Calculated properties

With r2SCAN, we obtain for orthorhombic FeCrGaO4 [Imma] a net moment of 0.14 μB/atom.
With PBE, we obtain for Y2RuMnO6 [Fm-3m] a spin polarisation near the Fermi level of -26.27 % and a largest spin moment on one atom of 2.712 μB.
Calculations on tetragonal DyCeFe2Si2 [P4mm] (+1% biaxial strain parallel to (001), zero out-of-plane strain) with PBEsol yield a net moment of 0.80 μB/atom.
With PBEsol+D3(BJ), we obtain for tetragonal B2PAs [P-4m2] an elastic Debye temperature of 830.7 K.
With PET-MAD-S 1.6 (machine-learned potential), we obtain for GeSi5N8 [Pm] (+3% uniaxial strain along [010]) a lowest optical phonon at the zone centre (negative if imaginary) of 150.9 cm⁻¹.
With PBEsol, we obtain for orthorhombic Ag4Cu3In3 [Amm2] (under an applied pressure of 5 GPa) a density of states within about 0.2 eV of the Fermi level of 0.276 states/eV per atom.
With PET-OMAD-S (machine-learned potential), we obtain for orthorhombic BAl2P2As [Imm2] (remark: without LO-TO splitting) a top optical phonon of 688 cm-1.
Calculations on L10 PdFe [P4/mmm] with MACE-MPA-0 (machine-learned potential) yield an energy of formation of -0.05 eV/atom.
Calculations on tetragonal Ca2PbSnF8 [P4mm] with PBE+D3(BJ) yield an energy of formation of -3.02 eV/atom.
Calculations on InGa2Sb3 [Cm] with PBE yield an energy of formation of -0.12 eV/atom.
Calculations on monoclinic C7Si5 [Cm] with r2SCAN yield a mean distance from the C site to its 4 nearest neighbours of 1.772 Å.
Calculations on In2Al2P3As [Pm] with MACE-MPA-0 (machine-learned potential) yield a bulk modulus of 78 GPa.
With PW91, we obtain for zinc blende indium phosphide [F-43m] a volume of 26.8 Å³/atom. Experiment gives InP (F-43m) a volume of 25.03 Å³/atom (diffraction).
Calculations on a sheet of HfSn2S5Se with PBE0@PBE yield an ionization energy of 7.02 eV.
Calculations on rhombohedral gallium oxide [R-3] with SevenNet-0 (machine-learned potential) yield a volume of 10.5 Å³/atom. When Ga2O3 (C2/m) is measured, the volume is 10.44 Å³/atom (273 K, diffraction).
With HSE06, we obtain for Al2PAs [R3m] (-3% biaxial strain in the (0001) plane) a computed band gap of 1.70 eV.
With LDA, we obtain for trigonal ordered Cd0.5Zn0.5Se0.5Te0.5 [P3m1] (under biaxial strain of +0.75% in the (11-20) plane) a computed smallest direct gap of 0.648 eV.
Calculations on half-Heusler TiPdSn with GW (G0W0 from PBE) yield a computed band gap of 0.59 eV.
Calculations on monoclinic ordered H2Mg0.5Cd0.5O2 [C2/m] with PBE+D3(BJ) yield a lowest optical phonon at the zone centre (negative if imaginary) of 109.4 cm⁻¹, a mean electronic relative permittivity of 3.110 and a long-wavelength refractive index (mean over directions) of 1.764.
With PBEsol, we obtain for Ag2Mg2CO [R3m] a volume of 14.0 Å³/atom.
Calculations on rhombohedral bismuth manganite [R3] with PET-OMat-S (machine-learned potential) (remark: not the ground state) yield a volume of 12.9 Å³/atom.
With WC, we obtain for cubic KNaO [F-43m] an energy of formation of -1.19 eV/atom.
With SevenNet-l3i5 (machine-learned potential), we obtain for rhombohedral ordered SnS0.6Te0.4 [R-3m] an energy of formation of -0.35 eV/atom.
With PBE, we obtain for cubic selenium [Pm-3m] a computed band gap of 0.00 eV. As measured, Se (hexagonal, P3121) has a band gap of 1.74 eV (300 K, direct).